First-principles data

Crystal	Space group	Case	Functional	Remark	Highest optical phonon frequency at Γ [cm^-1]	experiment
TaNb3Se2	No. 99	-	rVV10	without LO-TO splitting	242	-
Pt3Al	No. 225	-	DFT-r2SCAN	without LO-TO splitting	201	-
TaPSe	No. 71	-	optB88-vdW	without LO-TO splitting	343	-
YPd2Al3	No. 191	(10-10)-plane biaxial strain: +1.5%	DFT-HSE06	without LO-TO splitting	432	-
Ti2Os	P-3m1	-	DFT-r2SCAN	without LO-TO splitting	320	-
InSiS3	P-31m	+1% biaxial strain in the (0001) plane	DFT (LDA)	without LO-TO splitting	571	-
Al2BP3	I-4m2	+2.25% shear strain between [001] and [110]	DFT-r2SCAN	without LO-TO splitting	650	-
RbKHgP	No. 186	-	DFT-r2SCAN	without LO-TO splitting	142	-
Sr3Zn3BiAs2H3	No. 146	under 5 GPa pressure	DFT-r2SCAN	without LO-TO splitting	1319	-
rock-salt BaO	-	-	DFT (LDA)	without LO-TO splitting	107	highest zone-centre phonon = 146 cm⁻¹ (infrared TO mode)
1T-ZrTe2	P-3m1	+2% uniaxial strain along [11-20]	rVV10	without LO-TO splitting	201	-
ZrSn2S5Se	No. 156	-	r2SCAN+D3(BJ)	without LO-TO splitting	354	-
Bi3InS6	No. 160	(0001) biaxial strain, ε_∥ = +4.5%, ε_⊥ = 0	rVV10	without LO-TO splitting	227	-
YCu3Al2	No. 191	-	DFT-PBEsol	without LO-TO splitting	357	-
Y5SbAs4	No. 71	with the lattice vectors of Sc5SbAs4	DFT-r2SCAN	without LO-TO splitting	289	-
Cd2HgS3	No. 115	-	DFT-PBEsol	without LO-TO splitting	284	-